Simulation summary

Task: estimate the HSE06+D3 result for a 2D sheet of rhombohedral I$_2$Mg$_2$Se (R$\bar{3}$m, #166) (2 layers thick).
Answer: calculated band gap 3.5 eV

Task: estimate the HSE result for the (010) surface of orthorhombic gallium tantalate (Pbcn, #60) (5.8 Å thin film).
Answer: calculated band gap 5.5 eV
Measurements on bulk GaTaO4 (P2/c) find a band gap of 4.61 eV (powder, diffuse reflectance).

Task: estimate the HSE result for K6AsBi (P-6m2).
Answer: calculated band gap 0.5 eV

Q: What does MS-PBEl give for the (110) surface of tetragonal MgRh$_2$W (P4/mmm, #123) (10.1 Å thin film)?
A: The calculated band gap is 0.0 eV.

Q: What does HSE give for orthorhombic BiPd$_2$Sr (Pmmn, #59)?
A: The calculated band gap is 0.0 eV.

Q: What does TASK give for cubic BaGePd (P2$_1$3, #198)?
A: The calculated band gap is 0.0 eV.

Q: What does GGA-PBEsol give for trigonal Ag$_2$MgSrZn$_2$ (P$\bar{3}$m1, #164)?
A: The calculated band gap is 0.0 eV.

Q: What does HSE12s give for rhombohedral BaPdZn$_2$ (R3m, #160)?
A: The calculated band gap is 0.0 eV.